Simulation summary

When CeN (Fm-3m) is calculated with B3LYP, the calculated lowest direct bandgap is 0.67 eV. When Ba3InS4Cl (I4/mcm) (on the r2SCAN+rVV10 structure) is calculated with CAM-B3LYP, the calculated lowest direct bandgap is 6.92 eV. We ran G0W0@r2SCAN+U on spinel MnFe2O4 (Fd-3m) (on the r2SCAN+U structure) and found that its calculated lowest direct bandgap is 1.81 eV. We ran r2SCANh on LaPdBi (F-43m) and found that its calculated lowest direct bandgap is 1.04 eV. When lorandite (TlAsS2) (geometry from r2SCAN plus rVV10 nonlocal correlation) is calculated with HSE06 with spin-orbit coupling, the calculated lowest direct bandgap is 2.29 eV. Measurements on it find a band gap of 1.8 eV (lorandite). When CsLiSO4 (Pnma) is calculated with B3LYP, the calculated lowest direct bandgap is 7.11 eV. When HgCl2 (Pnma) is calculated with HSE06, corrected for spin-orbit coupling (remark: it relaxed far from the starting structure), the calculated lowest direct bandgap is 4.42 eV. Experimentally, HgCl2 (Pnma) has an optical gap of 4.45 eV (300 K, optical absorption edge). When K3Cu3Th2S7 (Cmcm) is calculated with r2SCAN+rVV10, corrected for spin-orbit coupling, the calculated lowest direct bandgap is 1.55 eV. Measurements on K3Cu3Th2S7 (Cmcm) find an optical gap of 2.49 eV (at an unstated temperature, by optical spectroscopy). We ran r2SCAN0 on Zn2MoO4(TeO3) (P2_1) and found that its calculated lowest direct bandgap is 5.97 eV. When kesterite-type Cu2ZnGeS4 is calculated with HSEsol, the calculated lowest direct bandgap is 2.04 eV. Measurements on Cu2ZnGeS4 (I-4) find a band gap of 2.25 eV (single crystal, spectroscopic ellipsometry at room temperature). When chalcopyrite LiGaTe2 is calculated with DFT-PBE, the calculated lowest direct bandgap is 1.61 eV. Experiment gives it a band gap of 2.31 eV (chalcopyrite). When K2NiF4-type Ba2ZrS4 (geometry from r2SCAN plus rVV10 nonlocal correlation) is calculated with HSE06 with spin-orbit coupling, the calculated lowest direct bandgap is 1.47 eV.